{"formula": "fluorite-type silica", "xc": "MACE-MPA-0+D3(BJ) (machine-learned potential)", "V/N [A^3/atom]": 8, "expt.": "SiO2 (P3221): volume = 12.57 Å³/atom (diffraction)"}
{"formula": "HgPb2Sn2Te5", "sg": "#8", "xc": "LDA", "near-Fermi-level density of states (DOS, window half-width ≈ 0.2 eV) [states/eV per atom]": 0.166}
{"formula": "AuPd12Sn3", "sg": "#123", "case": "uniaxial [001] strain of -2%", "xc": "PBEsol", "V/N [A^3/atom]": 16}
{"formula": "HgO2Zn", "sg": "#166", "case": "(10-10)-plane biaxial strain: -2.4%", "xc": "PBEsol", "remark": "doubtful: a label or description may not fit the structure that was computed", "harmonic average of the effective mass of holes over crystal directions [m_e]": 1.092, "ΔE vs. the undeformed cell [meV atom⁻¹]": 11.58, "mean in-plane stress σ∥ (positive = tensile) [GPa]": -5.322}